DFT results

| formula | space group | functional | volume of the MLFF-optimized structure without DFT optimization [A^3/atom] | MLFF formation energy E_form of the MLFF-optimised structure without DFT re-optimisation [eV per atom] | MLIP energy above competing phases (MLIP-relaxed structure, no DFT relaxation) [meV/atom] | lab value |
|---|---|---|---|---|---|---|
| lithium tetrafluoroborate | No. 88 | a learned potential, on a structure that the potential relaxed and DFT didn't | 10.59 | -3.181 | 38 | LiBF4 (P3121): volume = 12.67 Å³/atom (200 K, diffraction), formation enthalpy = -1838.4 kJ/mol (298 K) |
| CsCuPdTe2 | No. 69 | a learned potential, on a structure that the potential relaxed and DFT didn't | 32.77 | -0.509 | 127 | - |
| ScBeH | Cmcm | a learned potential, on a structure that the potential relaxed and DFT didn't | 11.14 | -0.306 | 127 | - |
| ScTaO3F2 | No. 6 | a learned potential, on a structure that the potential relaxed and DFT didn't | 12.90 | -3.609 | 58 | - |